Simulation summary

[GGA-PBE] MgO: volume = 9.6 A^3/atom [experimental value: volume 9.34 Å³/atom (diffraction)]
[GW (G₀W₀@PBE)] Li2BiNbO6 [R3], +1.5% uniaxial strain along [0001]: calculated direct band gap = 2.777 eV
[GGA-PBE] CsLiClBr [R3m, No. 160], under 1.5 GPa pressure: calculated E_gap = 4.25 eV
[GGA-PBEsol] half-Heusler ScNiSb (remark: doubtful): formation enthalpy = -0.95 eV per atom
[GGA-PBEsol] Pd2Au3Ag [C2/m, No. 12], (001) plane strained biaxially by +0.5%: volume = 16.1 A^3/atom
[HSE06@PBE] kalsilite (KAlSiO4) [P6_3, No. 173]: calculated direct band gap = 6.451 eV
[HSE06@PBE] NaCl-type NaBr: calculated E_gap = 5.34 eV [experimental value: band gap 7.5 eV (NaCl structure)]
[r2SCAN meta-GGA] Gd2Au2GaAs [P-6m2]: N(E_F) = 0.448 states/eV per atom, largest local magnetic moment (spin contribution) = 7.099 μB
[r2SCAN meta-GGA] PbZn2PSb [P4mm, No. 99], under 3 GPa pressure: volume = 24.0 A^3/atom
[GGA-PBEsol] Na3LiCl4 [P-43m]: G_Hill = 3.49 GPa, modulus of elasticity (Hill average) = 9.86 GPa, c11 = 21.22 GPa, c12 = 17.94 GPa, c44 = 5.75 GPa
[GW (G₀W₀@PBEsol)] BAl3P2As2 [P3m1]: calculated E_gap = 1.32 eV
[MS2] KMgAs [P4/nmm, No. 129], (100) plane strained biaxially by -3%: calculated E_gap = 1.76 eV
[SevenNet-l3i5 (machine-learned potential)] SrCa2CO [P3m1, No. 156]: volume = 27.0 A^3/atom
[GGA-PBEsol] RuCu3 [P4/mmm, No. 123]: minimum optical phonon frequency ω_min at the Γ point (imaginary modes negative) = 117.0 1/cm
[GGA-PBE] Rb2N2O3Se2S [Pm], +1.6% biaxial strain in the (001) plane: calculated E_gap = 1.11 eV
[MACE-MPA-0 (machine-learned potential)] CoCu [P-3m1, No. 164]: c44 = 49.01 GPa, isotropic Poisson ratio (VRH) = 0.325, longitudinal acoustic velocity (polycrystalline average) = 5.217 km/s, aggregate shear-wave velocity V_S = 2.658 km/s, elastic Debye temperature θ_D = 393.9 K